Calculated properties

formula & space group & case & functional & remark & result & measured \\
\hline
2H-zinc(II) selenide & - & - & DFT (PBEsol) & - & calculated energy band gap 1.3 eV & band gap = 2.8 eV (wurtzite, 0 K, direct) \\
ordered W0.5Mo0.5SeTe & P-6m2, #187 & - & DFT (LDA) & - & B0 57 GPa & - \\
GaIn4AlSe6 & - & 2D sheet & DFT (PBE) & - & calculated smallest direct gap 1.606 eV & - \\
Mo3W2Nb2 & R3m, #160 & - & DFT (PBEsol) & - & average volume per atom 16 A^3/atom & - \\
lead(II) telluride & P63/mmc, #194 & -4.5% biaxial strain in the (0001) plane & DFT (LDA) & - & ΔE vs. the undeformed cell 23.59 meV atom⁻¹; mean in-plane stress σ∥ (positive = tensile) -2.626 GPa & - \\
LaLuO3 & Pnma & at 4 GPa & DFT (PBE) & doubtful: it includes the strain energy of another functional's geometry & relative enthalpy ΔH vs. the R-3c polymorph -47.94 meV atom⁻¹ & - \\
V3PdHg8 & P4/mmm & on the lattice of V3PdZn8 & optB88-vdW & - & net magnetization 0.1 μB/atom & - \\
In2Ag & R3m, #160 & +1.5% uniaxial strain along [11-20], other dimensions held & DFT (PBE) & doubtful & ΔE vs. the undeformed cell 0.689 meV atom⁻¹ & - \\
ordered Ba0.5Ca0.5TiO3 & P4/mmm, #123 & - & DFT (r2SCAN) & doubtful: it includes the strain energy of another functional's geometry & formation energy per atom -3.4 eV/atom & - \\
rhombohedral barium titanium oxide & - & - & HSE03 & - & calculated smallest direct gap 3.883 eV & BaTiO3 (P4mm): smallest direct gap = 3.05 eV (298 K, optical absorption) \\
InAlN2 & P3m1 & +1.5% uniaxial strain along [0001] & CHGNet 0.3.0+D3(BJ) (machine-learned potential) & - & average volume per atom 13 A^3/atom & - \\
tetragonal lead titanium oxide & - & -1.6% uniaxial strain along [001] & PW91 & - & average volume per atom 14 A^3/atom & unstrained PbTiO3 (P4mm): volume = 12.63 Å³/atom (diffraction) \\